{"formula": "tetragonal V2HfCo2", "sg": "I4/mmm", "xc": "PET-OMat-S (machine-learned potential)", "ΔE_f [eV per atom]": 0.06}
{"formula": "orthorhombic Ti2SiGe", "sg": "Pmmm", "case": "+0.8% [100] uniaxial strain", "xc": "MACE-MPA-0 (machine-learned potential)", "volume per atom [Å³ per atom]": 15.5}
{"formula": "trigonal NbGaRb4F12", "sg": "P-3m1", "xc": "r2SCAN", "computed E_g [eV]": 3.84}
{"formula": "orthorhombic IrTiSi4", "sg": "Amm2", "xc": "r2SCAN", "DOS near E_F (about ±0.2 eV) [states/eV per atom]": 0.425}
{"formula": "AlTaO4", "sg": "Pbcn", "case": "-0.8% biaxial strain in the (010) plane", "xc": "HSE06", "computed E_g [eV]": 5.02}
{"formula": "monoclinic MgI2O6", "sg": "P2_1", "case": "under +4.5% shear between [010] and [001]", "xc": "HSE06@PBE", "computed E_g [eV]": 4.79}
{"formula": "tetragonal TiZrSn2O6", "sg": "P4mm", "xc": "PBE", "volume per atom [Å³ per atom]": 14.3}
{"formula": "MoReSe4", "case": "sheet, -1.6% uniaxial strain in its plane, at right angles to a shortest lattice vector", "xc": "PBE", "computed E_g [eV]": 0.00}
{"formula": "orthorhombic BiLa2Sb3", "sg": "Aem2", "case": "ε_biax = -3% in the (001) plane, all other strains zero", "xc": "PET-MAD-S 1.6 (machine-learned potential)", "strain energy [meV atom⁻¹]": 20.98, "direction-averaged in-plane stress σ_ip (positive for tension) [GPa]": -3.836}
{"formula": "orthorhombic NbGaO4", "sg": "Pmc2_1", "xc": "PBEsol", "lattice parameter a [Å]": 3.513, "b [Å]": 9.700, "lattice parameter c [Å]": 5.643, "crystal density [g/cm³]": 3.915, "mean nearest-neighbor separation [Å]": 1.832, "smallest first-neighbour distance of oxygen [Å]": 1.765}
{"formula": "trigonal SnHfS4", "sg": "P-3m1", "case": "+1.6% [11-20] uniaxial strain", "xc": "r²SCAN+D3(BJ)", "average electron effective mass [m_0]": 0.48}
{"formula": "trigonal Pb2MgSSe2", "sg": "P-3m1", "xc": "PBE", "lattice parameter a [Å]": 4.171, "lattice parameter c [Å]": 10.35, "crystal density [g/cm³]": 6.698, "mean nearest-neighbor separation [Å]": 2.899}
{"formula": "orthorhombic TiZr3N4", "sg": "Imma", "xc": "r2SCAN", "DOS near E_F (about ±0.4 eV) [states/eV per atom]": 0.382, "energy difference ΔE with respect to the P4/mmm ordered configuration [meV atom⁻¹]": 0.293}
{"formula": "monoclinic Ga5In2As2Sb5", "sg": "Cm", "case": "+0.5% biaxial strain parallel to (100)", "xc": "PBEsol", "volume per atom [Å³ per atom]": 28.6}
{"formula": "tetragonal Nb2TaC3", "sg": "I4/mmm", "xc": "r2SCAN", "crystal density [g/cm³]": 9.935, "mean nearest-neighbor separation [Å]": 2.223, "lattice parameter a [Å]": 3.164, "lattice parameter c [Å]": 13.45, "mean C-site bond distance (CN = 6) [Å]": 2.239}
{"formula": "tetragonal Ti2BiScO6", "sg": "P4/mmm", "xc": "PET-OMat-S (machine-learned potential)", "volume per atom [Å³ per atom]": 11.9}
{"formula": "matlockite PbFCl", "xc": "CHGNet 0.3.0 (machine-learned potential)", "remark": "without LO-TO splitting", "highest optical phonon frequency at Γ [cm⁻¹]": 217}
{"formula": "zircon-type VTmO4", "case": "+2% strain along the [110] axis, no transverse cell relaxation", "xc": "PBE", "remark": "doubtful: the gap is so narrow that the bands may be inverted", "average electron effective mass [m_0]": 7.24}
{"formula": "monoclinic Ru2W2GeSi7", "sg": "Pm", "xc": "PBEsol", "computed E_g [eV]": 0.00}
{"formula": "tetragonal Al2LuTiO6", "sg": "P4/mmm", "xc": "SevenNet-0 (machine-learned potential)", "lowest Γ-point phonon frequency excluding acoustic modes (imaginary reported as negative) [cm⁻¹]": -362.0}
{"formula": "stishovite (SiO2)", "sg": "P4_2/mnm", "case": "pressurized to 4 GPa", "xc": "LDA", "volume per atom [Å³ per atom]": 7.6, "expt.": "SiO2 (P42/mnm) at ambient pressure: volume = 7.77 Å³/atom (diffraction)"}
{"formula": "Nb4CP3", "sg": "P3m1", "xc": "PET-MAD-S 1.6 (machine-learned potential)", "VRH shear modulus G [GPa]": 93.27, "polycrystalline Young's modulus (Hill) [GPa]": 240.5, "elastic modulus C11 [GPa]": 280.6, "elastic modulus C12 [GPa]": 120.4, "elastic modulus C13 [GPa]": 153.5, "elastic modulus C33 [GPa]": 302.6}
{"formula": "rhombohedral GaTlY2O6", "sg": "R3", "xc": "r2SCAN", "computed E_g [eV]": 2.00}
{"formula": "cubic NiPtSi", "sg": "F-43m", "xc": "rSCAN", "remark": "doubtful: it includes the strain energy of another functional's geometry", "ΔE_f [eV per atom]": -0.15}
{"formula": "monoclinic InSc5N6", "sg": "C2/m", "case": "-1.6% biaxial strain parallel to (001)", "xc": "PBE", "longest In bond length in the first coordination shell [Å]": 2.380, "relative change in the (001) interplanar spacing [%]": 1.089}
{"formula": "delafossite AlCuO2", "sg": "R-3m", "case": "+2.4% biaxial strain parallel to (0001)", "xc": "PBE", "relative change in the (0001) interplanar spacing [%]": -0.756}
{"formula": "trigonal Re2S3Se", "sg": "P3m1", "xc": "r²SCAN+rVV10", "DOS near E_F (about ±0.2 eV) [states/eV per atom]": 0.750}
{"formula": "ZrPtGe", "sg": "F-43m", "xc": "PBE", "ΔE_f [eV per atom]": -0.98}
{"formula": "trigonal Al4GaInP6", "sg": "P3m1", "xc": "PBEsol", "volume per atom [Å³ per atom]": 21.2}
{"formula": "monoclinic Mo5W3", "sg": "C2/m", "case": "under +2.25% shear between [001] and [010]", "xc": "LDA", "DOS near E_F (about ±0.2 eV) [states/eV per atom]": 0.532}
{"formula": "orthorhombic BiPb2ScO6", "sg": "Amm2", "xc": "LAK", "ΔE_f [eV per atom]": -1.86}
{"formula": "rhombohedral SnSi4", "sg": "R-3m", "case": "+1.2% biaxial strain parallel to (10-10)", "xc": "GFN1-xTB (tight binding)", "strain energy [meV atom⁻¹]": 3.031, "direction-averaged in-plane stress σ_ip (positive for tension) [GPa]": 1.665}